First-principles data

| Compound | Space group | Case | Theory | Remark | Result | measured |
|---|---|---|---|---|---|---|
| Ni₂Si | Pnma, #62 | (100) facet, 9.8 Å thin film | GGA-PBEsol | - | E_vac − EF 4.7 eV | Ni2Si (Pnma): work function 4.9 eV |
| TiHfCN | R3m | neutral C-on-N antisite, 28-atom cell, from the pure elements | GGA-PBEsol | - | formation energy 2.0 eV | - |
| HfN | P6₃/mmc, #194 | (101̄0) facet, 10.8 Å thin film | SevenNet-0 (machine-learned potential) | - | E_surf 1.9 J/m^2 | - |
| InAlSb₂ | R3m, #160 | neutral Al-site vacancy (VAl), cell size N_atoms = 28 | GGA-PBE | doubtful: the moment doesn't fit the electron count, so bands are partly filled on this k-mesh | net spin magnetisation per cell 0.763 Bohr magnetons; largest single-site spin moment (m_max) 0.134 Bohr magnetons | - |
| HfMoSi | Pnma, #62 | (010) facet, 5.2 Å thin film | PET-OMat-S (machine-learned potential) | - | E_surf 2.6 J/m^2 | - |
| PbSnO₂ | P2₁/m, #11 | - | rev-vdW-DF2 | - | calculated minimum vertical band gap 2.042 eV | - |
| ScCu₂InO₄ | P3̄m1, #164 | - | MACE-MPA-0 (machine-learned potential) | - | K0 123 GPa | - |
| AgAl | P6̄m2, #187 | neutral Ag-site vacancy (VAg), +0.8% biaxial strain in the (0001) plane, 36-atom supercell | GGA-PBEsol | - | mean outward relaxation of the nearest neighbours around the defect -0.056 Å; maximum displacement of a host atom from its unrelaxed position 0.089 Å | - |
| ScGaAl2N4 | Pm | C substituting for N (next to 3 Al and 1 Sc), under +3% of biaxial strain in the (010) plane ({11-20} on the underlying hexagonal axes), 1 in 16 | GGA-PBEsol | - | substitutional energy 4.2 eV | - |
| tetragonal rutile SnO₂ | - | (100) facet, 9.6 Å thin film | PW91 | - | calculated E_gap 1.1 eV | bulk SnO2 (P42/mnm): band gap 3.6 eV (300 K, optical) |
| InAl₂NP₂ | P3m1, #156 | (112̄0) facet, 3.7 Å thin film | PBEsol+D3(BJ) | - | ionization potential (IP) 5.8 eV | - |
| Y₂AlGaO₆ | R3̄, #148 | - | revPBE | - | enthalpy of formation -2.8 eV/atom | - |
| PdNi | P-6m2 | (11-20) surface, 4.1 Å film | GGA-PBE | - | E_surf 1.7 J/m^2 | - |
| Au₄PbSiP₄ | Amm2, #38 | - | r²SCAN | doubtful: it includes the strain energy of another functional's geometry | excess enthalpy over a mechanical mixture of Cmcm Au₂PbP₂ and Cmcm Au₂SiP₂ -14.76 meV atom⁻¹ | - |
| TiSnO4 | Cmmm | - | GGA-PBE | - | length of lattice vector a 6.703 Å; cell length b 6.728 Å; cell parameter along the c axis 3.095 Å; density 5.487 g/cm3; mean NN distance 2.000 Å; shortest interatomic distance 1.987 Å | - |
| MgCd₃ | Pm3̄m, #221 | (111) facet, 7.7 Å thin film | PBE+D3(BJ) | - | calculated E_gap 0.0 eV | bulk MgCd3 (DO_19, P63/mmc): band gap 0 eV (a metal, no gap) |